BeLiVO4 (space group I-4), +2.25% biaxial strain in the (100) plane by DD-RSH-CAM → calculated direct gap E_g,dir 7.508 eV
3R-MoSe2 (space group R3m) by DFT-HSE06 → calculated VBM–CBM gap 1.43 eV; vs measured: MoSe2 (R3m): optical gap = 1.54 eV (nanostructure, 1 layer, photoluminescence)
YSeO3F (space group P21/m), +1.5% uniaxial strain along [100] by PET-MAD-S 1.6 (machine-learned potential) → total energy per atom referenced to zero strain 1.633 meV atom⁻¹, uniaxial stress (+ tensile, − compressive) 1.985 GPa
Sc2TiGeN (space group P4/mmm), on the lattice of Sc2TiSnN by DFT-HSE06 → calculated VBM–CBM gap 0.00 eV
Sr2IrH5 (space group I4mm) by MACE-MPA-0 (machine-learned potential) → volume per atom 14.1 Å³/atom
Pb3GeSe4 (space group R-3m) by PET-MAD-S 1.6 (machine-learned potential) → c44 39.71 GPa, ν (Hill average) 0.283, longitudinal wave velocity of the polycrystalline aggregate 3.338 km/s, transverse sound velocity v_t of the polycrystalline aggregate 1.838 km/s, Debye temperature (elastic) 201.3 K
Cu2ZrP2 (space group P-3m1) by HSE12s+SOC → volume per atom 15.6 Å³/atom
MnTiNbAu (space group Cmm2) by DFT-r2SCAN → net magnetic moment μ 0.69 Bohr magnetons per atom
Au (space group Fm-3m) by DFT-PBEsol → electron-phonon resistivity at 300 K 2.4 μΩ·cm; vs measured: resistivity = 2.35 μΩ cm (DC)
Nb2WB6 (space group R-3m) by DFT (LDA) → formation energy per atom -0.59 eV per atom
Pt2CuGa (space group Fm-3m) by HSEsol → volume per atom 13.6 Å³/atom
Mg7In (space group P-6m2) by DFT-r2SCAN → ab-plane electron-phonon resistivity at 300 K 8.535 μΩ·cm, phonon resistivity ρ_ph parallel to c at T = 300 K 8.484 μΩ·cm, dimensionless electron–phonon coupling λ_el-ph 0.312, electronic MFP λ_e (T = 300 K) 15.04 nm
L12 TaCo3, +0.8% biaxial strain in the (111) plane by PET-MAD-S 1.6 (machine-learned potential) → total energy per atom referenced to zero strain 2.482 meV atom⁻¹, mean in-plane stress (negative in compression) 4.183 GPa
In4GaP5 (space group I-4) by DFT-r2SCAN (remark: without LO-TO splitting) → maximum zone-center phonon frequency (no LO-TO splitting) 354 cm^-1
Li3Ga (space group Fm-3m), at 3 GPa by AM05 → density of states N(E) averaged over approximately E_F ± 0.2 eV 0.373 states/eV per atom, Fermi velocity averaged over the Fermi surface 8.439 10⁵ m/s
SrP (space group C2/m) by DFT-r2SCAN → mean P NN distance 2.521 Å
Al2S2Te (space group I41md) by DFT-r2SCAN → lowest optical-branch frequency at the BZ center (negative for an imaginary mode) 59.24 cm^-1, mean phonon thermal conductivity κ_ph at a temperature of 300 K 5.424 W m-1 K-1, lattice thermal conductivity perpendicular to the c axis at 300 K 5.375 W m-1 K-1, lattice thermal conductivity parallel to c (300 K) 5.521 W m-1 K-1, Tr(κ_L)/3 at 300 K with zero isotopic mass variance 5.519 W m-1 K-1
Sc3SiC (space group Pm-3m) by MS-B86bl → formation energy per atom -0.69 eV per atom
ScGe2NbO8 (space group I-4) by rMS-RPBEl (remark: doubtful) → conduction-band effective mass 2.10 m_e
BaTiN2 (space group P4/nmm) by DFT-PBEsol (remark: doubtful) → average high-frequency dielectric constant 10.07, long-wavelength index of refraction (isotropic average) 3.174
MgMo2S4 (space group Fd-3m) by PET-MAD-S 1.6 (machine-learned potential) → longitudinal wave velocity of the polycrystalline aggregate 4.938 km/s, transverse sound velocity v_t of the polycrystalline aggregate 1.081 km/s, Debye temperature (elastic) 138.3 K
W2RuAg (space group Cmmm) by PET-OMAD-S (machine-learned potential) → lowest optical-branch frequency at the BZ center (negative for an imaginary mode) 50.84 cm^-1
MgZnSi2Sb3P (space group P1), +1.6% uniaxial strain along [001] by DFT-PBEsol → total energy per atom referenced to zero strain 1.584 meV atom⁻¹, uniaxial stress (+ tensile, − compressive) 1.229 GPa
CsK2Rb2F5 (space group C2/m) by r²SCAN+D3(BJ) (remark: doubtful) → hole effective mass (harmonic mean over directions) 4.682 m_e
Na2Li2SrP2 (space group R-3m) by PBEsol+D3(BJ) (remark: doubtful: it includes the strain energy of another functional's geometry) → formation energy per atom -0.76 eV per atom
Cd4Zn2Se5Te (space group P3m1), at 2 GPa by DFT-PBEsol (remark: without LO-TO splitting) → maximum zone-center phonon frequency (no LO-TO splitting) 225 cm^-1
HfCu2Zn (space group P4/mmm), on the lattice of HfIr2Zn by DFT-r2SCAN → density of states N(E) averaged over approximately E_F ± 0.2 eV 0.790 states/eV per atom, orientationally averaged unscreened plasma frequency 5.820 eV, free-carrier plasma energy in the ab plane 5.062 eV, intraband plasma energy for polarisation parallel to the c axis 7.096 eV, direction-averaged ρλ 7.912 10⁻¹⁶ Ω m², product of resistivity and electron mean free path in the ab plane 9.381 10⁻¹⁶ Ω m²
Y2ZnSi2 (space group Immm) by DFT-PBEsol → lowest optical-branch frequency at the BZ center (negative for an imaginary mode) 89.32 cm^-1, dimensionless electron–phonon coupling λ_el-ph 0.573, electronic MFP λ_e (T = 300 K) 3.685 nm
InAl3P2Sb2 (space group Cm) by DFT-HSE06 → calculated direct gap E_g,dir 1.332 eV
HfAu2 (space group I4/mmm) by DFT (LDA) → volume per atom 17.4 Å³/atom
AuAg4Sb (space group P2/m) by MACE-MPA-0 (machine-learned potential) → volume per atom 19.3 Å³/atom
Ta2PtPd (space group Cmmm), +1.5% biaxial strain in the (001) plane, other dimensions held by HSEsol (remark: without LO-TO splitting) → maximum zone-center phonon frequency (no LO-TO splitting) 197 cm^-1